Calculated properties

HfN/2.6 nm HfO<sub>2</sub>/0.5 nm SiO<sub>2</sub> gate stack whose O layer contains 1 C and 2 N, whose contact layer contains 3 Ga and whose second atomic layer contains 3 C and 1 vacancy site(s) by PBEsol interface line-up with HSE06 oxide band edges -> effective work function 4.12 eV
0.92-µm-thick GaP layer doped at 1 × 10¹⁵ cm⁻³ by VASP (mBJ) (remark: an upper limit) -> log₁₀ J<sub>tun</sub> at breakdown -20 A/cm²
P<sub>2</sub>Se<sub>6</sub>Sn<sub>2</sub> (P2<sub>1</sub>/c, #14) by r²SCAN+rVV10 -> atomic volume 25.9 A^3/atom [measured: volume = 25.25 Å³/atom (diffraction)]
MgO: MgO with 1 C, 2 O, 1 Ti and 1 H added, and 1 Mg removed, in charge state +1, structure 42e4b4 by our DFT code (PBEsol) -> energy relative to the starting structure 0.30 eV
BiLiO<sub>6</sub>Te (P312, #149) by HSE06 -> calculated E<sub>g</sub> 2.89 eV
AcB<sub>2</sub>Ru<sub>2</sub> (I4/mmm, #139) by r2SCAN -> crystallographic density D<sub>x</sub> 8.83 g/cm³, E<sub>coh</sub> 6.19 eV atom⁻¹, total DOS at the Fermi energy 0.49 per eV per atom
TlGaF4 (C2/c) by DD-r²SCANH with spin-orbit coupling -> calculated E<sub>g</sub> 6.63 eV
(0 0 1) LaRh<sub>2</sub>Si<sub>2</sub> surface (I4/mmm, #139) by RPBE -> RPBE ΔE<sub>ads</sub>(*N) -1.22 eV
KMgP (P4/nmm, #129) by a calculation of Eu²⁺'s light (r²SCAN+U ΔSCF and a learned potential's force constants) -> Eu²⁺ emission bandwidth at 300 K 237 meV
10^20.43 cm⁻³ Nb-doped WS<sub>2</sub> from growth at 1100 °C and anion share 0.85 by HSE06 defect energies with mass action -> log₁₀(p/cm⁻³) 20.43, dopant chemical potential relative to saturation -0.180 eV
10 um, 1E16/cm3 doped 3C-AlN drift region by VASP (mBJ) -> breakdown voltage V<sub>B</sub> 3300 V, peak electric field at breakdown 4.38 MV/cm, log₁₀ J<sub>tun</sub> at breakdown -18.7 A/cm², field at which the electron impact ionization coefficient reaches 10⁴ cm⁻¹ 3.99 MV/cm
Ge<sub>2</sub>KN<sub>3</sub> (Cmc2<sub>1</sub>, #36) by r2SCAN -> crystallographic density D<sub>x</sub> 4.80 g/cm³, E<sub>hull</sub> (compound itself excluded from the hull) -69 meV atom⁻¹, E<sub>coh</sub> 4.09 eV atom⁻¹